Calculated properties

[HSE06] ScZr2N3I2 (R3m): calculated electronic band gap = 1.55 eV
[r2SCAN+U] Zr11VO24 (#1): calculated electronic band gap = 1.74 eV
[r2SCAN+rVV10] Ti3NbP5 (#15): calculated electronic band gap = 0.00 eV
[HSE06] Rb8C2I3Br3 (#166): calculated electronic band gap = 3.31 eV
[HSE06] K8Sr8Zr3Ti5Ru8O48 (#160): calculated electronic band gap = 1.30 eV
[HSE06] scheelite-type ZrSiO4: calculated electronic band gap = 5.98 eV; vs experiment: ZrSiO4 (amorphous): band gap 6.0 eV
[r2SCAN] Sc3C4 (#12): calculated electronic band gap = 0.00 eV
[r2SCAN] CaTi2CN2 (P-3m1): calculated electronic band gap = 0.00 eV
[G0W0 with spin-orbit coupling] Be2GaAl5Si2N10 (#4): calculated electronic band gap = 6.65 eV
[r2SCAN+U] Cu3MgO4 (Pmm2): calculated electronic band gap = 1.00 eV
[r2SCAN+rVV10] NiPd2 (P-3m1): calculated electronic band gap = 0.00 eV
[r2SCAN+rVV10] NiSb2Te5 (#12): calculated electronic band gap = 0.00 eV
[r2SCAN+U] Zn2FeScO5 (Pnnm): calculated electronic band gap = 2.57 eV
[HSE06] Zn2SbAs (P212121): calculated electronic band gap = 0.58 eV
[r2SCAN+U] AgCo5O8 (I-4m2): calculated electronic band gap = 0.30 eV
[r2SCAN] RhCuZn2 (#225): calculated electronic band gap = 0.00 eV
[HSE06] Ti3SiO8 (#14): calculated electronic band gap = 3.33 eV
[rev-vdW-DF2] Sn2Se3 (#166): calculated electronic band gap = 0.00 eV
[r2SCAN+rVV10] TiGeNbTe4 (#1) (remark: without spin-orbit coupling): calculated electronic band gap = 0.07 eV
[HSE06] Sr2Ca2NiMnNb2O12 (#9): calculated electronic band gap = 1.90 eV
[r2SCAN] YWN3 (#161): calculated electronic band gap = 1.89 eV
[r2SCAN] Ag2InGe (F-43m): calculated electronic band gap = 0.00 eV
[SCAN] B26C (#111): calculated electronic band gap = 0.00 eV
[r2SCANh] BaIn2Te4 (#66): calculated electronic band gap = 1.83 eV
[r2SCAN+rVV10] MnSnS2 (#31): calculated electronic band gap = 0.50 eV
[r2SCAN+rVV10] GeAs2Se5 (#1), no spin: calculated electronic band gap = 1.43 eV
[r2SCANh] delafossite CuScO2 (#166): calculated electronic band gap = 3.28 eV; vs experiment: optical gap 3.88 eV (3-layer polytype, powder, UV-vis absorption spectra)
[G0W0 with spin-orbit coupling] Li2SnTe3 (#36): calculated electronic band gap = 1.85 eV
[HSE06] ZrSn2O4 (#129): calculated electronic band gap = 0.82 eV
[r2SCAN] AgTaO3 (#167): calculated electronic band gap = 2.34 eV
[r2SCAN0] B1 BeO: calculated electronic band gap = 11.98 eV; vs experiment: BeO (P63mc): band gap 10.5 eV (300 K, average over anisotropy)
[HSE06] Cs2NaMo3O9F3 (#146): calculated electronic band gap = 4.31 eV